Simulation summary

When (NH₄)₃LiSn₄F₁₂ [P1, triclinic] is calculated with HSEsol, the volume is 12.4 Å³ per atom.
When BeZnGe₂As₄ [Pc, monoclinic] is calculated with r2SCAN, the volume is 21.2 Å³ per atom.
When Ni₉As₈ [Fm3̄m, cubic] is calculated with r2SCAN+rVV10, the volume is 15.7 Å³ per atom.
We ran r2SCANh on Ti₇Si₁₆TeO₄₈ [P2, monoclinic] and found that its volume is 11.7 Å³ per atom.
As measured, Ba3Zr2S7 (P42/mnm) has a volume of 26.32 Å³/atom (153 K, diffraction). When Ba₃Zr₂S₇ [P4₂/mnm, tetragonal] is calculated with r2SCAN+rVV10, the volume is 26.6 Å³ per atom.
When Ta₂Pt₂C [P3̄m1, trigonal] is calculated with r2SCAN, the volume is 14.6 Å³ per atom.
When LaZrO₃ [Pnma, orthorhombic] is calculated with r2SCAN, the volume is 14.1 Å³ per atom.
We ran r2SCAN+rVV10 on RbSbTe2 [R-3m] and found that its volume is 36.8 Å³ per atom.